3R-copper indium oxide, (0001)-plane biaxial strain: -3% / DFT-PBEsol (remark: without LO-TO splitting) / highest Γ-point phonon frequency: 667 1/cm; vs lab value: unstrained CuInO2 (3-layer polytype, R-3m): highest zone-centre phonon 678 cm⁻¹ (powder, Raman)
RuGe (Pm-3m), on the lattice of RuSi / DFT-PBEsol (remark: without LO-TO splitting) / highest Γ-point phonon frequency: 222 1/cm
Sn5GeSi2 (Cm) / PET-OMat-S (machine-learned potential) (remark: without LO-TO splitting) / highest Γ-point phonon frequency: 314 1/cm
Pb3Ge2Te5 (R-3m) / PET-OMat-S (machine-learned potential) (remark: without LO-TO splitting) / highest Γ-point phonon frequency: 155 1/cm
HfSeO, sheet, strained +0.5% along both in-plane axes / DFT-PBE (remark: without LO-TO splitting) / highest Γ-point phonon frequency: 444 1/cm
MgSc2C2 (magnesium scandium carbide) (P-6m2) / AM05 (remark: without LO-TO splitting) / highest Γ-point phonon frequency: 595 1/cm
PbO (lead(II) oxide), sheet, strained -0.5% along both in-plane axes / DFT-PBE (remark: without LO-TO splitting) / highest Γ-point phonon frequency: 466 1/cm
SnCSi (Cm) / PET-MAD-S 1.6 (machine-learned potential) (remark: without LO-TO splitting) / highest Γ-point phonon frequency: 903 1/cm
Sc-Au compound ScAu2 (Fd-3m) / DFT (LDA) (remark: without LO-TO splitting) / highest Γ-point phonon frequency: 268 1/cm
Ga4BiAs2Sb (Pmm2) / DFT-PBEsol (remark: without LO-TO splitting) / highest Γ-point phonon frequency: 236 1/cm
K3Sb (potassium antimonide) (Fm-3m), under 2 GPa / PET-OMat-S+D3(BJ) (machine-learned potential) (remark: without LO-TO splitting) / highest Γ-point phonon frequency: 138 1/cm
Hf2CN (R-3m) / DFT-PBEsol (remark: without LO-TO splitting) / highest Γ-point phonon frequency: 661 1/cm
Au3Cd (Pm-3m), at 12 GPa / PET-OMAD-S (machine-learned potential) (remark: without LO-TO splitting) / highest Γ-point phonon frequency: 179 1/cm
GeScSbS4 (I-4m2) / SevenNet-l3i5 (machine-learned potential) (remark: without LO-TO splitting) / highest Γ-point phonon frequency: 270 1/cm
PbSi3Ge4 (Pm) / PET-MAD-S 1.6 (machine-learned potential) (remark: without LO-TO splitting) / highest Γ-point phonon frequency: 441 1/cm
wurtzite gallium nitride (P6_3mc) / DFT-r2SCAN (remark: without LO-TO splitting) / highest Γ-point phonon frequency: 697 1/cm; vs lab value: highest zone-centre phonon 692 cm⁻¹ (300 K, inelastic x-ray scattering)
GaAl2AsSb2 (P3m1), (0001)-plane biaxial strain: -0.75% / SevenNet-0 (machine-learned potential) (remark: without LO-TO splitting) / highest Γ-point phonon frequency: 317 1/cm
CuH (P63mc) / vdW-DF (remark: without LO-TO splitting) / highest Γ-point phonon frequency: 1073 1/cm
Ta-W-Mo-Ru compound TaWMoRu (F-43m) / DFT-PBEsol (remark: without LO-TO splitting) / highest Γ-point phonon frequency: 234 1/cm
Ti-Ta-Al compound TiTaAl2 (Pmmm) / SevenNet-l3i5 (machine-learned potential) (remark: without LO-TO splitting) / highest Γ-point phonon frequency: 310 1/cm
half-Heusler TiPtSn / DFT-PBE (remark: without LO-TO splitting) / highest Γ-point phonon frequency: 206 1/cm
Sc2AlN3 (P-3m1), +3% uniaxial strain along [1-100] / AM05 (remark: without LO-TO splitting) / highest Γ-point phonon frequency: 690 1/cm
TaNbP2 (Imm2) / DFT-PBE (remark: without LO-TO splitting) / highest Γ-point phonon frequency: 391 1/cm
Sb2SeTe2, sheet, strained -1% along both in-plane axes / PET-OMat-S (machine-learned potential) (remark: without LO-TO splitting) / highest Γ-point phonon frequency: 179 1/cm
TiMoCoPt (F-43m) / PET-OMat-S (machine-learned potential) (remark: not the ground state; without LO-TO splitting) / highest Γ-point phonon frequency: 230 1/cm
H2CdO2, sheet / DFT-r2SCAN (remark: without LO-TO splitting) / highest Γ-point phonon frequency: 3859 1/cm
SnCdSSe (R3m) / DFT-PBEsol (remark: without LO-TO splitting) / highest Γ-point phonon frequency: 193 1/cm
VMoN2 (vanadium molybdenum nitride) (P-3m1), (0001)-plane biaxial strain: +1.5% / CHGNet 0.3.0 (machine-learned potential) (remark: without LO-TO splitting) / highest Γ-point phonon frequency: 522 1/cm
gallium antimonide-I, +3% uniaxial strain parallel to [111] / rev-vdW-DF2 (remark: without LO-TO splitting) / highest Γ-point phonon frequency: 200 1/cm; vs lab value: unstrained GaSb (zinc blende, F-43m): highest zone-centre phonon 225.6 cm⁻¹ (Raman scattering)
BaBrI (F-43m), at 2 GPa / DFT-PBEsol (remark: without LO-TO splitting) / highest Γ-point phonon frequency: 109 1/cm
CdZn2Te3 (cadmium zinc telluride) (I-4m2), shear strain of +4.5% between the [001] and [110] directions / DFT-PBEsol (remark: without LO-TO splitting) / highest Γ-point phonon frequency: 186 1/cm
δ-AuSn (P6_3/mmc) / DFT-PBE (remark: doubtful: the differences between the cells may be largely numerical noise or rounding; without LO-TO splitting) / highest Γ-point phonon frequency: 151 1/cm